Calculated properties

gallium selenide, isolated sheet | HSE06+D3(BJ) | calculated direct gap E<sub>g</sub>,dir: 2.782 eV
tetragonal HfN<sub>8</sub>Sn<sub>5</sub> [No. 82] | DFT (PBE) | calculated direct gap E<sub>g</sub>,dir: 0.408 eV
rhombohedral ordered AgLiTa<sub>1.5</sub>Nb<sub>0.5</sub>O<sub>6</sub> [No. 146] | HSE06@PBE | calculated direct gap E<sub>g</sub>,dir: 4.077 eV
trigonal ordered Mo<sub>0.5</sub>W<sub>0.5</sub>S<sub>0.5</sub>Se<sub>1.5</sub> [No. 156] | hybrid DFT (HSE06) | calculated direct gap E<sub>g</sub>,dir: 2.020 eV
HfPtS4 [P2/m] | GW (G₀W₀@PBE) (remark: doubtful: the step to a band edge, which was taken from another method's bands, may not hold here) | calculated direct gap E<sub>g</sub>,dir: 1.543 eV
layered perovskite Li<sub>2</sub>O<sub>7</sub>SrTa<sub>2</sub> [No. 139] | DFT (r2SCAN) | calculated direct gap E<sub>g</sub>,dir: 3.159 eV; vs experiment: Li2O7SrTa2 (Cmcm): optical gap = 3.9 eV (roughly, at an unstated temperature, by diffuse reflectance, on a powder)
cubic perovskite AlBiO<sub>3</sub> | TPSS | calculated direct gap E<sub>g</sub>,dir: 1.995 eV
In4AlP4Bi [Cm] | PBE0 | calculated direct gap E<sub>g</sub>,dir: 0.575 eV
orthorhombic ordered W<sub>0.5</sub>Mo<sub>0.5</sub>S<sub>1.5</sub>Te<sub>0.5</sub> [No. 44], -1.5% biaxial strain parallel to (010) | PBE+D3(BJ) (remark: doubtful: the gap is so narrow that the bands may be crossed or inverted) | calculated direct gap E<sub>g</sub>,dir: 0.716 eV
trigonal O<sub>4</sub>SnTi [No. 164], fixed GeTiO<sub>4</sub> cell | HSE03 | calculated direct gap E<sub>g</sub>,dir: 5.207 eV
hexagonal ordered Ge<sub>0.5</sub>Si<sub>0.5</sub>O<sub>2</sub> [No. 173], +3% uniaxial strain parallel to [0001] | HSE06@PBE | calculated direct gap E<sub>g</sub>,dir: 6.178 eV
HfSi4C5 [I-4] | HSE06@PBE | calculated direct gap E<sub>g</sub>,dir: 2.730 eV
trigonal S<sub>9</sub>SeSn<sub>4</sub>Ti [No. 156] | DFT (LDA) (remark: doubtful: the gap is so narrow that the bands may be crossed or inverted) | calculated direct gap E<sub>g</sub>,dir: 0.246 eV
Bi<sub>2</sub>GeTe<sub>4</sub>, isolated sheet, uniaxially strained in-plane by +0.5%, normal to a shortest lattice vector | DFT (PBE) | calculated direct gap E<sub>g</sub>,dir: 0.573 eV
monoclinic Ge<sub>2</sub>O<sub>8</sub>SiZr [No. 5], +3% biaxial strain parallel to (001) | HSE06@PBE | calculated direct gap E<sub>g</sub>,dir: 6.285 eV
orthorhombic AuKS [No. 63] | LDA (VWN) | calculated direct gap E<sub>g</sub>,dir: 2.057 eV
gallium nitride, +3.6% biaxial strain parallel to (11-20) | HSE06@PBE | calculated direct gap E<sub>g</sub>,dir: 2.485 eV; vs experiment: unstrained GaN (wurtzite, P63mc): band gap = 3.4 eV (optical)
orthorhombic BaO<sub>6</sub>PbZr<sub>2</sub> [No. 25], -3% biaxial strain parallel to (001) | DFT (LDA) | calculated direct gap E<sub>g</sub>,dir: 3.812 eV
BiSbTe<sub>3</sub>, isolated sheet, +1.6% equibiaxial in-plane strain | DFT (PBEsol) | calculated direct gap E<sub>g</sub>,dir: 0.980 eV
orthorhombic ordered Zr<sub>0.5</sub>Ti<sub>0.5</sub>O<sub>2</sub> [No. 65], +1.5% uniaxial strain parallel to [001] | GW (G₀W₀@PBE) | calculated direct gap E<sub>g</sub>,dir: 3.525 eV; vs experiment: unstrained Zr0.5Ti0.5O2 (alloy, Pbcn): band gap = 3.65 eV (diffuse reflectance at room temperature)
monoclinic cadmium hafnate [No. 8] | DFT (r2SCAN) | calculated direct gap E<sub>g</sub>,dir: 2.727 eV
YAl4GaN6 [P3m1] | GW (G₀W₀@PBE) | calculated direct gap E<sub>g</sub>,dir: 3.649 eV
Ge4TeSe3 [R3m] | MS2 | calculated direct gap E<sub>g</sub>,dir: 0.180 eV
rhombohedral ordered Cd<sub>0.5</sub>Mg<sub>0.5</sub>CS<sub>3</sub> [No. 148] | HSE06@PBE | calculated direct gap E<sub>g</sub>,dir: 2.244 eV